Calculated properties

crystal  symmetry  case  experiment  method  remark  result
Hf2WTiO8  C2/m  +1.6% biaxial strain in the (010) plane, other dimensions held  -  SCAN  doubtful  N(E) within ~0.4 eV of E_F 0.519 states/eV per atom
calcite-type ScBO3  -  biaxially strained by +2.4% in the (0001) plane  unstrained ScBO3 (R-3c): volume = 9.93 Å³/atom (diffraction)  DFT-LDA  -  average volume per atom 10 A^3/atom
orthorhombic ZrTiO4  Cmmm, no. 65  sheared by +4.5% between the [100] and [010] axes  -  DFT (PBEsol)  doubtful  softest optical mode frequency at q = 0 (negative if unstable) -166.9 1/cm
Ag12Sn3Sb  Pmm2  +1.5% uniaxial strain along [100]  -  DFT (PBEsol)  -  distance from antimony to the furthest atom in its first coordination sphere 2.997 Å; mean lateral strain ε_lat -0.564 %